{"formula": "CdZn₄S₄Te(010) slab", "sg": "R3m", "case": "4.0 Å thick", "xc": "DFT (PBE)", "E_vac − E_CBM [eV]": 3.40}
{"formula": "KSn₂AsBr₂(112̄0) slab", "sg": "P6̄m2", "case": "8.3 Å thick", "xc": "BLYP", "E_vac − E_CBM [eV]": 3.22}
{"formula": "MnZnBr₄", "sg": "P2/m", "case": "two-dimensional crystal, 1 monolayer", "xc": "DFT-LDA", "E_vac − E_CBM [eV]": 4.90}
{"formula": "MoTe4Br", "case": "sheet", "xc": "DFT (PBEsol)", "E_vac − E_CBM [eV]": 4.11}
{"formula": "Si2CGe", "sg": "P3m1", "case": "(11-20) surface, 6.9 Å film", "xc": "DFT (PBE)", "E_vac − E_CBM [eV]": 4.29}
{"formula": "zinc-blende ZnSe", "sg": "F-43m", "case": "(110) surface, 10.0 Å film", "xc": "SCAN", "E_vac − E_CBM [eV]": 3.63, "lab value": "electron affinity 4.12 eV ((110) face, photoemission ionisation energy minus band gap)"}
{"formula": "In₂Al₃P₄As(112̄0) slab", "sg": "R3m", "case": "4.0 Å thick", "xc": "DFT (r2SCAN)", "E_vac − E_CBM [eV]": 3.63}
{"formula": "silver sulphide(100) slab", "sg": "Cmcm", "case": "9.3 Å thick", "xc": "DFT (PBEsol)", "E_vac − E_CBM [eV]": 4.24, "lab value": "Ag2S (P21/c): electron affinity 3.66 eV"}